Simulation summary

Calculations on GaInAsSb in R3m (+3% uniaxial strain along [0001]) with LDA yield a lattice constant a of 4.252 Å, a length of lattice vector c of 21.56 Å, a density of 5.625 g/cm^3, an average nearest-neighbor distance ⟨d_NN⟩ of 2.546 Å, a shortest In–X distance (X in the first shell) of 2.628 Å and a maximum first-shell bond length around indium of 2.848 Å.
In the lab, GeCrTe3 (R-3) shows a = 6.829, c = 20.58 Å (powder X-ray diffraction) and a density of 6.091 g/cm³ (trigonal, 293 K, calculated from X-ray cell). With PBE+D3(BJ), we obtain for GeCrTe3 in R-3, rhombohedral a lattice constant a of 6.820 Å, a length of lattice vector c of 19.74 Å, a density of 6.360 g/cm^3, an average nearest-neighbor distance ⟨d_NN⟩ of 2.590 Å, a shortest Te–X distance (X in the first shell) of 2.603 Å and a maximum first-shell bond length around tellurium of 2.741 Å.
Calculations on Ba2TaSnO6 in P4/mmm with PBEsol yield a lattice constant a of 4.103 Å, a length of lattice vector c of 16.52 Å, a density of 8.006 g/cm^3 and an average nearest-neighbor distance ⟨d_NN⟩ of 2.208 Å.
With PBEsol, we obtain for Co3RuSi8 in C2/m, monoclinic a lattice constant a of 12.61 Å, a b lattice parameter of 3.776 Å, a length of lattice vector c of 6.644 Å, a density of 5.332 g/cm^3, an average nearest-neighbor distance ⟨d_NN⟩ of 2.304 Å and a conventional unit cell angle β of 98.26 °.